{"formula": "rutile-type chromium(IV) oxide", "xc": "r2SCAN", "ΔHf [eV atom⁻¹]": -2.2, "experiment": "formation enthalpy = -582.8 kJ/mol (298 K)"}
{"formula": "lutetium manganite", "sg": "P6_3cm", "xc": "r²SCAN+rVV10", "stiffness matrix element C33 [GPa]": 372, "stiffness matrix element C44 [GPa]": 105, "stiffness matrix element C66 [GPa]": 56.7}
{"formula": "Cs1 Gd1 Hg1 Se3", "sg": "Cmcm", "xc": "HSE06", "lattice parameter a [angstrom]": 4.324, "b lattice parameter [angstrom]": 16.205, "lattice parameter c [angstrom]": 11.217, "experiment": "a = 4.238, b = 15.73, c = 11.011 Å (153 K, diffraction, on the paper's own axes)"}
{"formula": "As1 K3 S11 Ta2", "sg": "Cc", "case": "geometry optimized with r2SCAN", "xc": "G0W0 from HSE06", "calculated E_gap [eV]": 3.6, "experiment": "optical gap = 2.21 eV (powder, electronic absorption spectroscopy)"}